HSE run on Zn2Mo3O8 (P6_3mc) finished: calculated direct gap Eg^dir = 3.00 eV; vs observed: smallest direct gap 1.9 eV (single crystal, photoelectrochemical photocurrent spectrum)
GGA-PBEsol run on brannerite-type MgV2O6 (C2/m) finished: length of lattice vector a = 9.277 Å, length of lattice vector b = 3.461 Å, unit cell dimension c = 6.706 Å, unit-cell angle β = 112.92 degrees; vs observed: a = 9.28, b = 3.501, c = 6.731 Å (powder, X-ray diffraction, on the paper's own axes)
MACE-MPA-0 (a learned potential that was trained on PBE), at its own relaxed structure and not DFT's run on antifluorite Be2C finished: enthalpy of formation = -0.2 eV/atom; vs observed: formation enthalpy -117.2 kJ/mol (298 K)
r2SCAN+D3 run on alpha-Li3BO3 (remark: of the electrons alone, at long wavelengths) finished: n = 1.60, birefringence = 0.0668
r²SCAN run on hcp Co (P63/mmc) finished: length of lattice vector a = 2.467 Å, unit cell dimension c = 4.017 Å; vs observed: a = 2.507, c = 4.069 Å (hexagonal)
PBE0 run on CsPbI2Br (Pnma), on the r2SCAN+rVV10 structure finished: calculated direct gap Eg^dir = 3.00 eV
PET-OMATPES (a learned potential that was trained on r2SCAN), at its own relaxed structure and not DFT's run on Nb5Ga3 (I4/mcm) finished: enthalpy of formation = -0.4 eV/atom; vs observed: formation enthalpy -212 kJ/mol, or -0.2747 eV/atom (powder, high-temperature direct synthesis calorimetry)
SCAN run on LiCaAlF6 (P-31c) finished: volume = 11 Å^3/atom; vs observed: volume 11.57 Å³/atom (diffraction)
r²SCAN run on 6H-perovskite Ba3ZnSb2O9 (remark: of the electrons alone, at long wavelengths) finished: n = 1.99, birefringence = 0.0321
r2SCANh run on δ-HfN finished: length of lattice vector a = 4.519 Å; vs observed: a = 4.54 Å (rock-salt)
revTPSS run on farringtonite Mg3(PO4)2 finished: volume = 12 Å^3/atom; vs observed: volume 10.99 Å³/atom (diffraction)
r2SCAN-L run on Heusler Ni2ZrAl finished: net spin moment = 0.0 μB per atom
r²SCAN run on AlOCl (Pmmn) finished: calculated band gap = 6.7 eV
r²SCAN run on AgBiP2Se6 (R-3) finished: volume = 27 Å^3/atom; vs observed: volume 25.30 Å³/atom (293 K, diffraction)
vdW-DF-cx run on Rb3Ta2AsS11 (Cc) finished: enthalpy of formation = -0.9 eV/atom
vdW-DF2 run on beta-GeS2 (P21/c) finished: calculated band gap = 1.8 eV; vs observed: GeS2 (amorphous): optical gap 3.15 eV
vdW-DF-cx run on antiperovskite MgNi3C finished: m_spin(Ni) = 0.00 μ_B
PET-MAD (a learned potential that was trained on r2SCAN), at its own relaxed structure and not DFT's run on L12 LuPd3 finished: enthalpy of formation = -1.0 eV/atom
GGA-PBE run on AlB2-type VB2 (P6/mmm) finished: bulk modulus = 285 GPa; vs observed: bulk modulus 286 GPa
optB86b-vdW run on CePO4 (P2_1/c) finished: enthalpy of formation = -3.1 eV/atom; vs observed: formation enthalpy -1964 kJ/mol, or -3.392 eV/atom (powder, 298 K, oxide melt solution calorimetry)
GGA-PBE run on Fe2P (P-62m) finished: length of lattice vector a = 5.800 Å, unit cell dimension c = 3.430 Å; vs observed: a = 5.864, c = 3.46 Å (C22 type, X-ray diffraction)
vdW-DF3-opt2 run on rutile TiO2 (P42/mnm) finished: stiffness matrix element C33 = 488 GPa, stiffness matrix element C44 = 120 GPa, stiffness matrix element C66 = 226 GPa; vs observed: C33 484 GPa (rutile, single crystal, 293 K), C44 125 GPa (rutile, single crystal, 293 K), C66 194 GPa (rutile, single crystal, 293 K)
HSE run on double perovskite Ba2GdNbO6 (I4/m) finished: enthalpy of formation = -3.2 eV/atom
r2SCAN with spin-orbit coupling run on AgVO2(IO3)2 (Pccn), on the r2SCAN structure finished: calculated band gap = 1.4 eV